First-principles data

| Formula | Space group | System | Functional | Volume [Å³/atom] | experimental value |
|---|---|---|---|---|---|
| triclinic C$_8$H$_{10}$N$_{14}$O$_4$ | P$\bar{1}$ | ε$_{biax}$ = +2% in the (001) plane | r²SCAN+D4 | 10 | unstrained C8H10N14O4 (P-1): volume 9.96 Å³/atom (150 K, diffraction) |